Computed values

crystal  space group  system  method  remark  result  measured
MgSO₄  I4̄  -  HSEsol  -  theoretical band gap 7.5 eV  -
Mn2GaCrS4  P-3m1  -  r²SCAN  -  density 3.74 g/cm³; energy above competing phases 149 meV/atom; cohesive energy 3.93 eV/atom  -
double perovskite Ba₂DySbO₆  -  neutral oxygen vacancy (V_O), O-rich conditions  r²SCAN  -  defect formation energy 4.8 eV  -
BaSrBiInS₅(061) surface  Cmc2₁  -  r2SCAN+rVV10  may be polar  surface energy 0.7 J/m2  -
Sr₅Ca₃Nb₈Si₄O₂₈  P1  -  HSE  -  theoretical least direct gap 2.12 eV  -
Y₉Hf₁₀N₂₀(012) surface  P1̄  -  r²SCAN  -  surface energy 1.3 J/m2  -
Zr7Sn16TcO47F  Cm  -  HSE  -  theoretical band gap 2.4 eV  -
TaPd₂  I4/mmm  -  the RPA on two polymorphs (on r2SCAN's orbitals)  -  energy above the other structure by the RPA 6 meV per atom  -
K₃CaMg₅Al₃P₈  P1  -  the study of doping limits (r2SCAN, against HSE06's band edges)  -  p-type doping limit above the valence-band top 0.72 eV; n-type doping limit below the conduction-band bottom 0.78 eV; lower doping limit 0.72 eV  -
K₃AgSe  Pnma  -  HSE  -  theoretical band gap 1.9 eV  -
CrNb₄V₂SiO₂₀  P2  -  HSE  -  theoretical least direct gap 2.95 eV; theoretical band gap with spin-orbit coupling 2.62 eV  -
orthorhombic PdSe2  Pbca  -  r2SCAN+rVV10  -  volume 22 Å³/atom  volume 21.20 Å³/atom (diffraction)
Mn₅As₃  Imm2  -  r²SCAN  the magnetic order is undecided  largest atomic moment 3.97 μB; magnetisation 0.33 T; size of the spin polarisation at Fermi level 27 %; lead of parallel spins over the best other order -291 meV per magnetic atom  -
monoclinic β-MoO₃(001) surface  -  -  r2SCAN+U  -  ionization energy 8.0 eV  MoO3 (Pnma): ionisation energy 9.5 eV
CaNb₂Ir₂  I4/mmm  -  r²SCAN  -  energy of the cheapest swap of two unlike atoms 2.90 eV  -
CaFe₂AsN  Cmcm  -  r²SCAN  -  shear modulus 70 GPa; Young's modulus 173 GPa  -
KC6  P63/mmc  -  r2SCAN+rVV10  -  density 2.20 g/cm³; cohesive energy 6.79 eV/atom; states at Fermi level 0.225 per eV per atom  -
Ta₂Mo₂O₁₁(100) surface  C2/m  -  r2SCAN+rVV10  -  semilocal ionisation energy 8.27 eV; semilocal electron affinity 6.70 eV  -
W₂Pt₄Cu(001) surface  I4/mmm  -  r²SCAN  -  work function 4.8 eV  -
HfNiPb  F4̄3m  -  r²SCAN  -  density 12.62 g/cm³; energy above competing phases -52 meV/atom; cohesive energy 5.01 eV/atom  -
HfZrSiS₂  P4/nmm  -  r²SCAN  -  energy of formation -1.4 eV/atom  -
Sc₁₅Zr₂₁B₄C₃₆  Cm  -  r²SCAN  -  bulk modulus 186 GPa  -
Na₂Pt₂In  P3̄m1  -  r2SCAN+rVV10  -  volume 21 Å³/atom  -
LiRh₃O₆  P2/m  -  r²SCAN  -  energy of formation -1.0 eV/atom  -
Hf₂N₂Te  P2₁/m  -  HSE  -  theoretical least direct gap 2.25 eV; theoretical band gap with spin-orbit coupling 1.55 eV  -
BaLa₂V₂O₇  I4/mmm  -  r²SCAN  -  largest atomic moment 1.37 μB; magnetisation 0.00 T; lead of parallel spins over the best other order -49 meV per magnetic atom  -
EuZr₃C₂N₂  R3̄m  -  r²SCAN  -  density 7.36 g/cm³; energy above competing phases 11 meV/atom; cohesive energy 6.87 eV/atom; states at Fermi level 0.36 per eV per atom  -
Rb₂LiAlAs₂  P4̄m2  -  HSE06+D3  -  energy of formation -0.7 eV/atom  -
NiAs-type AlAs  -  -  r²SCAN  -  density 4.68 g/cm³; energy above competing phases 318 meV/atom; cohesive energy 3.54 eV/atom; states at Fermi level 0.14 per eV per atom  AlAs (F-43m): cohesive energy 3.82 eV per atom (with the zero-point energy taken out); AlAs (cubic, F-43m): density 3.76 g/cm³ (300 K)
paraelectric SbSI  -  -  HSE  -  theoretical band gap 2.3 eV  band gap 1.9 eV (powder, room-temperature diffuse reflectance)
cubic perovskite CsCdBr₃  -  -  r²SCAN  -  electronic permittivity by r2SCAN 3.76  -
InZr₃S₆  R3̄  -  r2SCAN+rVV10  -  volume 26 Å³/atom  -